crystal & space group & system & measured & method & remark & result \\
\hline
ordered WS₁.₅Se₀.₅ & - & atomically thin sheet, +3% uniaxial strain along the shortest lattice vector, other dimensions fixed & - & DFT-LDA & doubtful & VBM depth below vacuum 5.63 eV \\
WMoTe4 & - & sheet & - & GGA-PBEsol & - & avg. NN distance r_NN 2.708 angstrom; thickness d from the bottommost to the topmost atom 3.618 angstrom; lattice parameter along the a axis 3.495 angstrom; length of lattice vector b 6.052 angstrom; mean distance between the tellurium site and the 3 closest atoms 2.709 angstrom \\
ordered Hf₀.₂₅Ti₀.₇₅N & P4/mmm & +1.5% isotropic strain within the (100) plane & - & GFN1-xTB (tight binding) & - & atomic volume 9.6 Å³/atom \\
In₂S₃ & Cc & - & In2S3 (R-3c): volume = 21.83 Å³/atom (diffraction) & r2SCAN meta-GGA & - & atomic volume 26.4 Å³/atom \\
Cr₂HF & P4̄m2 & pressure: 6 GPa & - & GGA-PBE & not the ground state & N(E) within ~0.2 eV of E_F 1.075 states/eV per atom; electron spin polarization in an energy window around E_F 60.36 %; largest atomic spin magnetic moment 1.781 Bohr magnetons \\
hexagonal diamond Si & - & +3.6% isotropic strain within the (0001) plane & - & DFT-LDA & - & min. optical phonon freq. at Γ (imag. as negative) 94.06 cm-1 \\
ordered Ba₀.₅Sr₀.₅Zr₀.₅Ti₀.₅O₃ & F4̄3m & - & - & GGA-PBE & - & atomic volume 13.7 Å³/atom \\
TiTaSi₄ & Amm2 & - & - & GGA-PBEsol & - & maximum distance from Si to its first-shell neighbors 2.772 angstrom \\